Simulation summary

We ran MS-PBEl on Ca2BiSb2 [C2/m] and found that its DOS within ~0.4 eV of EF is 0.410 states/eV per atom.
In the lab, undoped CdCsCl3 (P63/mmc) shows an optical gap of 4.75 eV (optical absorption). We ran DFT-HSE06 on a neutral Cl vacancy (VCl) in cubic CdCsCl3 (simulation box of 35 atoms) and found that its calculated maximum gap around the Fermi energy is 3.003 eV and its calculated highest occupied to lowest unoccupied eigenvalue gap is 0.000 eV.
We ran EAM (force field) on the AgCo(11-20) surface [P3m1] (5.4 Å thick film) and found that its γ_surf is 1.34 J m-2.
When bulk WMgO4 (wolframite, monoclinic, P2/c) is measured, the band gap is 4.06 eV. When the monoclinic WMgO4(0 0 1) surface (9.9 Å thick film) is calculated with PBE0@PBE, the calculated Eg (direct) is 5.872 eV.
When a neutral Ge vacancy (VGe) (site 5 of 8) in ordered GeS0.125Se0.375Te0.5 [Pm] (32-atom supercell, referenced to the pure elements) is calculated with r2SCAN+rVV10, the energy of formation is 0.49 eV.
When a (110) film of LaPt (about 13 Å thick, with Gd for the outermost La) is calculated with HISS, the calculated bandgap energy is 0.00 eV.
When a Na-for-Au substitution (NaAu) in beta-AuTi3 (substitution level 1/8) is calculated with DFT-PBEsol, the DOS within ~0.4 eV of EF is 1.137 states/eV per atom.
We ran DFT-PBEsol on a thin (100)-oriented layer of Ga3MgBa (with a thickness of about 14 Å) and found that its a-axis length is 4.503 angstrom, its unit-cell parameter b is 11.35 angstrom, its nearest-neighbor distance averaged over all atoms is 2.806 angstrom and its distance between the outermost atomic planes is 11.72 angstrom.
When Nb2TaSe3 [R32] is calculated with DFT-PBEsol, the DOS within ~0.4 eV of EF is 0.679 states/eV per atom, the Hill shear modulus is 84.12 GPa, the Young's modulus (Voigt–Reuss–Hill average) is 216.8 GPa, the highest Γ-point phonon frequency of the simulation cell is 269.6 cm^-1, the Poisson's ratio (Voigt–Reuss–Hill average) is 0.289 and the polycrystalline longitudinal sound velocity is 5.405 km/s.
We ran HSE12s on Sr4Pt2Cu6PbAs7 [Cm] (far pair) (remark: doubtful: it includes the strain energy of another functional's geometry) and found that its pair association energy (negative favors association) is 0.164 eV.
We ran DFT-PBEsol on PdRh2Si2 [P4/mbm] and found that its B0 is 235 GPa.
We ran DFT-PBEsol on a neutral Cu antisite on the Sn site (CuSn) (next to 3 Au and 3 In) in Sn4In2CuAu [P3m1] (32-atom supercell, referenced to the pure elements) and found that its energy of formation is 0.52 eV.
We ran DFT-PBEsol on the ordered GaP0.6As0.4(1 0 0) surface [C2] (4.4 Å thick film) and found that its γ_surf is 1.27 J m-2.
When In4CuAu [P4/mmm] is calculated with r2SCAN+SOC, the DOS within ~0.4 eV of EF is 0.294 states/eV per atom.
When the TiZrSi(0 0 1) surface [I4/mmm] (7.3 Å thick film) is calculated with DFT-HSE06, the calculated bandgap energy is 0.00 eV.
We ran BEEF-vdW on an Au-for-In substitution (AuIn) in hexagonal InNi3 (substitution level 1/6) (remark: doubtful: it includes the strain energy of another functional's geometry) and found that its ΔE_sub is 0.90 eV.